Simulation summary

K₂Li₄SbAs (#25) ((001) in-plane biaxial strain of +0.75%) was studied in HSE06 hybrid DFT, where its volume equals 26 Å³/atom.
Within GGA-PBEsol, NbPt6Sn (P4/mmm) is found to have a density of states within about 0.2 eV of the Fermi level of 0.657 states/eV per atom, a shear modulus (Hill average) of 77.08 GPa, a Young's modulus (Hill average) of 209.2 GPa, an elastic constant C11 of 348.8 GPa, an elastic constant C12 of 200.8 GPa and an elastic constant C13 of 192.3 GPa.
Within WC, Sr₂Au₂PAs (#187) (uniaxial ε_[112̄0] = +2.4%, ε_⊥ = 0) is found to have an energy relative to the unstrained cell of 6.180 meV/atom and a uniaxial stress, positive in tension of 3.517 GPa.
TiCu₆Al (#25) was studied in GGA-PBEsol, where its energy of formation equals -0.1 eV/atom.
Ta₄Co₃Ir₃Al₆ (#42) (ordered, space group Fmm2, 50% unlike pairs) was studied in GGA-PBEsol, where its density of states within about 0.4 eV of the Fermi level equals 0.818 states/eV per atom, its spin polarisation near the Fermi level equals -3.95 %, its largest spin moment on one atom equals 0.564 μB and its energy relative to the Fmm2 order with 75% unlike pairs equals -5.392 meV/atom.
As measured, IrMn (P4/mmm) has a volume of 13.53 Å³/atom (diffraction). IrMn (#123) was studied in BEEF-vdW, where its volume equals 13 Å³/atom.
Within r2SCAN meta-GGA, ZrTiAs₂Se₂ (#12) is found to have an energy of formation of -1.1 eV/atom.
Within HSE06 hybrid DFT, VIr₄Si₅ (#156) is found to have an energy of formation of -0.6 eV/atom.
Within HSE06 hybrid DFT, V₂Mo₃ (#166) is found to have a volume of 14 Å³/atom.
CCl₂F₂ (#43) (under 4 GPa pressure) was studied in SevenNet-l3i5+D3(BJ) (machine-learned potential), where its volume equals 16 Å³/atom.
Ti₃Pt₂NiSi₃ (#156) (-2% [112̄0] uniaxial strain) was studied in GGA-PBEsol (remark: doubtful), where its mean electron mass equals 2.10 m_e.
MgSn₂Se₂Te (#42) was studied in OFR2, where its hole mass (harmonic mean over directions) equals 0.185 m_e.